First-principles data

Within r2SCAN+rVV10, ZrPt2S2Te4 in #156 (ε_biax = +1.5% in the (0001) plane) is found to have an atomic volume of 24 Å3/atom.
Within DFT-PBEsol, LaFeGe3 in #107 (ε_biax = -2.25% in the (001) plane) is found to have an atomic volume of 18 Å3/atom. Experiment gives unstrained LaFeGe3 (I4mm) a volume of 19.01 Å³/atom (295 K, diffraction).
Within DFT-PBEsol, Pt4AlGe3 in #6 (remark: doubtful: the cell and its end members may not have kept one structure) is found to have a mixing energy relative to PtGe and PtAl in the Pnma structure of -23.57 meV per atom.
Cd3Ag3Al2 in P-62m was studied in BEEF-vdW, where its near-Fermi-level density of states (DOS, window half-width ≈ 0.2 eV) equals 0.297 states/eV per atom.
Cd3HgZn2Te6 in #156 was studied in evGW0@PBEsol, where its calculated energy gap equals 0.9 eV.
Within DFT-PBEsol, InAl3As4 in #38 is found to have a calculated energy gap of 1.1 eV.
Within PET-MAD-S 1.6 (machine-learned potential), rock-salt TaC in Fm-3m (+3% uniaxial strain along [111]) is found to have an E_strain of 7.320 meV per atom and a uniaxial stress (tension positive) of 7.462 GPa.
Within MS0, In4P3As in #156 is found to have an atomic volume of 27 Å3/atom.
Within DFT-PBEsol, CoPdSi in #216 (remark: without LO-TO splitting) is found to have a highest Γ-point phonon frequency of 381 cm^-1.
LaHfP2 in #166 was studied in MS2, where its near-Fermi-level density of states (DOS, window half-width ≈ 0.2 eV) equals 0.353 states/eV per atom and its mean Fermi speed equals 6.735 10⁵ m/s.
Within DFT-r2SCAN, Mo2Co5NiAl4 in #139 is found to have a longitudinal acoustic velocity (polycrystalline average) of 7.058 km/s, a transverse elastic wave velocity in the polycrystal of 3.985 km/s and a Debye temperature derived from elastic moduli of 580.1 K.
Ag2In2SeS3 in #5 was studied in DFT (LDA) (remark: doubtful: the gap is so narrow that the bands may be crossed or inverted), where its calculated direct band gap equals 0.038 eV.
MgP3 in R-3m was studied in DFT (LDA), where its near-Fermi-level density of states (DOS, window half-width ≈ 0.2 eV) equals 0.320 states/eV per atom.
CdZn3S4 in #160 (P = 3 GPa) was studied in DFT-HSE06, where its calculated direct band gap equals 2.805 eV. In experiments on Cd0.25Zn0.75S (alloy, P63mc), the band gap is 3.2 eV (film, optical absorption).
WAg2Cu in I4/mmm was studied in HSEsol, where its calculated energy gap equals 0.0 eV.
Within DFT-PBEsol, Ba4Zn in #87 is found to have an incompressibility of 12 GPa.